Calculated properties

PbSi4C5 (No. 156) by DFT-PBEsol -> electronic DOS in a window of about ±0.2 eV centered on the Fermi energy 0.045 states/eV per atom
ordered Hg0.5Zn0.5Cl2, free-standing 2D crystal, +0.75% uniaxial strain in its plane, at right angles to a shortest lattice vector by DFT-PBE -> VBM depth below vacuum 7.5 eV
layered LiCoO2 (R-3m), +2% biaxial strain in the (0001) plane by DFT-HSE06 -> calculated bandgap 4.0 eV
MoGeO4 (Cmmm) by DFT-PBE -> lattice parameter a 6.546 Å, cell parameter along the b axis 6.730 Å, cell length c 2.879 Å, calculated density 6.091 g/cm³, mean nearest-neighbour distance 1.929 Å
sodium lanthanum titanate (No. 38), +2.4% biaxial strain in the (010) plane, other dimensions held by SevenNet-0+D3(BJ) (machine-learned potential) -> E(ε) − E(0) 14.58 meV/atom, average of the two in-plane principal stresses (tension taken as positive) 7.577 GPa
GaAl2B3N6 (No. 38) by DFT (LDA) -> effective mass of electrons 0.67 m_0
ScSbSeTe2, sheet by HSE03 (remark: doubtful) -> VBM depth below vacuum 4.7 eV
Ti4NbN5 (No. 87) by DFT-r2SCAN -> cell volume per atom 10 A^3/atom
cadmium chromium selenide spinel, +2% uniaxial strain along [111], other dimensions held by DFT-r2SCAN -> calculated bandgap 0.7 eV; vs expt.: unstrained CdCr2Se4 (Fd-3m): band gap 1.3 eV (300 K)
PtCuOSe (R3m), -1.5% biaxial strain in the (10-10) plane, other dimensions held by DFT-PBEsol -> calculated bandgap 0.0 eV
marcasite iron disulfide, -0.8% uniaxial strain along [001] by PET-OMat-S (machine-learned potential) -> E(ε) − E(0) 0.769 meV/atom, σ (uniaxial, tension positive) -2.152 GPa
niobium nitride (No. 189) by DFT-PBE -> calculated density 7.738 g/cm³, mean nearest-neighbour distance 2.086 Å, lattice parameter a 5.225 Å, cell length c 2.911 Å, average distance from the Nb site to its first coordination shell 2.146 Å; vs expt.: NbN (δ, cubic, Fm-3m): density 8.3 g/cm³
IrAl3 (No. 166) by DFT-r2SCAN -> enthalpy of formation -0.4 eV atom⁻¹
Sr2NiWO6 (P4/mbm) by DFT-PBEsol -> calculated bandgap 0.0 eV; vs expt.: Sr2NiWO6 (I4/m): band gap 3.17 eV (powder, diffuse reflectance)
GeSi7C7Sn (No. 156) by DFT (LDA) -> cell volume per atom 12 A^3/atom
GaAlBAs3 (No. 156) by DFT-r2SCAN -> lowest zone-centre optic mode frequency (negative when imaginary) 65.02 cm⁻¹